Q: What does MACE-MPA-0 (machine-learned potential) give for monoclinic Mg4Pd6BiSb (C2/m, no. 12)?
A: The V/N is 17.3 Å³/atom.

Task: estimate the DFT (r2SCAN) result for orthorhombic YSc2InN4 (Imma, no. 74).
Answer: V/N 12.6 Å³/atom

Task: estimate the MACE-MPA-0 (machine-learned potential) result for monoclinic Ti2NbPd8 (C2/m, no. 12).
Answer: V/N 15.6 Å³/atom

Q: What does SevenNet-l3i5 (machine-learned potential) give for monoclinic La2IrRu2Ni (C2/m, no. 12)?
A: The V/N is 18.8 Å³/atom.

Task: estimate the PET-OMat-S (machine-learned potential) result for orthorhombic BeHgS2 (Pmn21, no. 31).
Answer: V/N 19.7 Å³/atom

Task: estimate the DFT-PBEsol result for orthorhombic CaCoS2 (Pmmn, no. 59).
Answer: V/N 17.3 Å³/atom

Q: What does DFT (r2SCAN) give for monoclinic MnCoSi2 (C2/m, no. 12)?
A: The V/N is 10.3 Å³/atom.

Task: estimate the MACE-MPA-0 (machine-learned potential) result for orthorhombic Ni5Al2In (Cmmm, no. 65).
Answer: V/N 12.6 Å³/atom

Task: estimate the r2SCAN+D3(BJ) result for orthorhombic PtPd2Cu (Cmcm, no. 63).
Answer: V/N 14.0 Å³/atom

Q: What does DFT (r2SCAN) give for CaLa2Ag2Al7 (R3m)?
A: The V/N is 20.8 Å³/atom.

Task: estimate the DFT (r2SCAN) result for rhombohedral Sc2S3 (R-3c, no. 167).
Answer: V/N 21.2 Å³/atom

Task: estimate the PET-OMAD-S (machine-learned potential) result for LaC8 (P6/mmm).
Answer: V/N 11.2 Å³/atom

Q: What does hybrid DFT (HSE06) give for tetragonal PtAg4 (I4/m, no. 87)?
A: The V/N is 17.0 Å³/atom.

Q: What does DFT (LDA) give for Zn4Sb3PI4 (Cm)?
A: The V/N is 30.0 Å³/atom.

Task: estimate the PET-OMAD-S (machine-learned potential) result for orthorhombic TaV3Pt12 (Fmm2, no. 42).
Answer: V/N 14.6 Å³/atom

Task: estimate the DFT-PBEsol result for cubic perovskite BaRuO3 (Pm-3m, no. 221) (remark: doubtful).
Answer: V/N 12.6 Å³/atom
Measurements on BaRuO3 (R-3m) find a volume of 13.78 Å³/atom (diffraction).

Task: estimate the SevenNet-0 (machine-learned potential) result for Ni7In3 (C2/m).
Answer: V/N 13.6 Å³/atom

Q: What does DFT-PBEsol give for Ba3SrSe3Te (Immm)?
A: The V/N is 35.8 Å³/atom.

Q: What does DFT-PBEsol give for Li3PTe2Se2 (Pc)?
A: The V/N is 25.5 Å³/atom.

Q: What does DFT (r2SCAN) give for tetragonal Sr2Cu2ZnO2S2 (I4/mmm, no. 139)?
A: The V/N is 15.7 Å³/atom.

Task: estimate the DFT (r2SCAN) result for CsCl-type LaTl (Pm-3m).
Answer: V/N 31.5 Å³/atom
In experiments on it, the volume is 30.49 Å³/atom (diffraction).

Q: What does DFT (r2SCAN) give for triclinic Co4CuAg5Al4 (P-1, no. 2)?
A: The V/N is 13.9 Å³/atom.

Task: estimate the DFT (r2SCAN) result for orthorhombic CsRbTe3 (Cmc21, no. 36).
Answer: V/N 44.6 Å³/atom

Task: estimate the DFT-PBEsol result for triclinic Cu2HPS4 (P1, no. 1).
Answer: V/N 16.3 Å³/atom

Task: estimate the DFT-PBEsol result for TlIn2WO3F3 (R3).
Answer: V/N 17.3 Å³/atom

Task: estimate the DFT (LDA) result for Sc2BiSbO8 (Immm).
Answer: V/N 12.0 Å³/atom

Task: estimate the PET-OMat-S+D3(BJ) (machine-learned potential) result for β-Ga2Se3 (Cc, no. 9).
Answer: V/N 24.5 Å³/atom
In the lab, it shows a volume of 24.56 Å³/atom (diffraction).

Q: What does DFT-PBEsol give for tetragonal Zr2NbSi2 (P4/mbm, no. 127)?
A: The V/N is 17.3 Å³/atom.

Q: What does DFT (r2SCAN) give for monoclinic Sc3ZrO (Cm, no. 8)?
A: The V/N is 19.2 Å³/atom.

Q: What does DFT-PBEsol give for hexagonal BaPtTe (P63/mmc, no. 194)?
A: The V/N is 28.1 Å³/atom.

Task: estimate the DFT-PBEsol result for Hf2Nb2C3 (P-1).
Answer: V/N 13.1 Å³/atom

Q: What does r2SCAN+rVV10 give for trigonal MnPt2O6 (P-31m, no. 162)?
A: The V/N is 11.2 Å³/atom.